First-principles data

MgAl$_2$ZrO$_6$ (magnesium aluminum zirconium oxide) (space group R32) by r2SCANh => computed smallest direct gap 5.151 eV
Pb2ZrTiO6 (space group I4/m) by DFT-PBEsol => lattice constant a 5.652 Å, lattice constant c 8.116 Å, density 8.320 g/cm³, mean distance to the nearest neighbour 2.110 Å, shortest distance from Pb to its first shell of neighbours 2.628 Å, longest distance from Pb to its first shell of neighbours 3.089 Å
intermetallic TiNbRu$_2$ (space group P4/mmm) by DFT-PBE => volume 15.4 Å³ per atom
Ge$_2$ZrTiO$_6$ (space group P4/mmm) by DFT-PBEsol (remark: doubtful) => hole mass (harmonic mean over directions) 1.575 m_e
CsScNb$_2$O$_7$ (cesium scandium niobium oxide) (space group P4/mmm) by DFT-PBEsol => volume 14.8 Å³ per atom
YSc$_2$GaN$_4$ (yttrium scandium gallium nitride) (space group R3m) by PET-MAD-S 1.6 (machine-learned potential) (remark: without LO-TO splitting) => highest zone-center phonon frequency 672 cm⁻¹
LiCuIn$_2$Se$_4$ (lithium copper indium selenide) (space group I$\bar{4}$) by hybrid DFT (HSE06) => computed smallest direct gap 1.403 eV [experimental value: LiCuIn2Se4 (alloy, I-42d): band gap = 1.5 eV]
GeSi7 (space group P-43m), +2% uniaxial strain along [111], other dimensions held by DFT-PBE => energy relative to the unstrained cell 4.511 meV/atom, uniaxial stress, positive in tension 3.492 GPa